Within LC-ωPBE, Sn<sub>2</sub>LaKO<sub>6</sub> (Imm2) is found to have a computed smallest direct gap of 9.294 eV. Within HSE06+D3(BJ), GaInS<sub>2</sub> (R3m) is found to have a computed smallest direct gap of 1.978 eV. As measured, SnO2 (P42/mnm) has a band gap of 3.6 eV (n-type). rutile tin(IV) oxide ((100) biaxial strain, ε<sub>∥</sub> = +1.5%, ε<sub>⊥</sub> = 0) was studied in ωB97X, where its computed smallest direct gap equals 7.391 eV. AuBa<sub>2</sub>As (R-3m) was studied in DFT-HSE06, where its computed smallest direct gap equals 1.113 eV. Within B3PW91, RuTaAs (F-43m) is found to have a computed smallest direct gap of 2.131 eV. Within DFT-HSE06, B4PAsSb2 (Pmm2) (at 4 GPa) is found to have a computed smallest direct gap of 0.844 eV. Zn<sub>3</sub>Hg<sub>2</sub>MgTe<sub>6</sub> (P3m1) was studied in r2SCAN+D4, where its computed smallest direct gap equals 0.723 eV. indium orthotantalate (Cmmm) (ε<sub>biax</sub> = +3% in the (001) plane) was studied in DFT-HSE06, where its computed smallest direct gap equals 3.912 eV, its energy relative to the unstrained cell equals 21.50 meV/atom and its mean in-plane stress, positive in tension equals 9.263 GPa. anti-Ruddlesden–Popper Ca4As2O (I4/mmm) was studied in DFT-HSE06, where its computed smallest direct gap equals 2.256 eV. YLiS<sub>2</sub> (P4/mmm) was studied in B3LYP, where its computed smallest direct gap equals 1.855 eV. Within r2SCANh, Al<sub>4</sub>PAsSb<sub>2</sub> (Amm2) is found to have a computed smallest direct gap of 1.453 eV. Within r2SCAN-L, HfCu<sub>2</sub>Rb<sub>2</sub>S<sub>4</sub> (C222) (+3% [001] uniaxial strain) is found to have a computed smallest direct gap of 2.435 eV. SnSiGe2 (P-4m2) (-1.5% biaxial strain in the (001) plane) was studied in DFT-HSE06, where its computed smallest direct gap equals 0.821 eV. Within HISS, Al<sub>7</sub>N<sub>2</sub>P<sub>4</sub>As (R3m) is found to have a computed smallest direct gap of 0.889 eV. Experiment gives unstrained WSe2 (P63/mmc) a smallest direct gap of 1.69 eV (0 K, reflectance of the A exciton). Within evGW@r2SCAN, 2H-tungsten(IV) selenide (P6<sub>3</sub>/mmc) (ε<sub>biax</sub> = +1.5% in the (0001) plane) is found to have a computed smallest direct gap of 1.881 eV. Sn4SSeTe2 (R3m) (+1.2% biaxial strain in the (11-20) plane) was studied in revPBE0, where its computed smallest direct gap equals 1.125 eV, its energy relative to the unstrained cell equals 1.429 meV/atom and its mean in-plane stress, positive in tension equals 0.628 GPa. BiAlNaH (P6<sub>3</sub>mc) was studied in DFT-HSE06, where its computed smallest direct gap equals 1.424 eV. InTlCuAgS<sub>4</sub> (I-4) was studied in B3LYP, where its computed smallest direct gap equals 0.774 eV. When unstrained CaIn2O4 (Pnma) is measured, the band gap is 3.2 eV (powder, approximate, RuO2-loaded photocatalyst). Within r2SCANh, calcium indium oxide (Cmcm) ((100) biaxial strain, ε<sub>∥</sub> = +1.5%, ε<sub>⊥</sub> = 0) is found to have a computed smallest direct gap of 3.110 eV, an energy relative to the unstrained cell of 6.640 meV/atom and a mean in-plane stress, positive in tension of 5.476 GPa. As measured, Cd0.75Hg0.25Te (alloy, F-43m) has an optical gap of 1.15 eV (film, electrodeposited as x = 0.72, annealed at 300 C with Hg loss, optical absorption). Within mTASK, HgCd<sub>3</sub>Te<sub>4</sub> (R3m) (external pressure of 2 GPa) is found to have a computed smallest direct gap of 1.097 eV. Within PBE0, ScSi<sub>2</sub>TaO<sub>8</sub> (I-4) is found to have a computed smallest direct gap of 6.071 eV. Within DFT-HSE06, Cu<sub>2</sub>LuLaO<sub>2</sub>Se<sub>2</sub> (P4mm) (ε<sub>biax</sub> = -1% in the (100) plane) is found to have a computed smallest direct gap of 2.122 eV. Within DFT-HSE06, SnSi4O9 (C2) is found to have a computed smallest direct gap of 4.574 eV and a hole mass (harmonic mean over directions) of 2.761 m_e. In2GaAlP3As (Cm) was studied in OFR2, where its computed smallest direct gap equals 1.154 eV.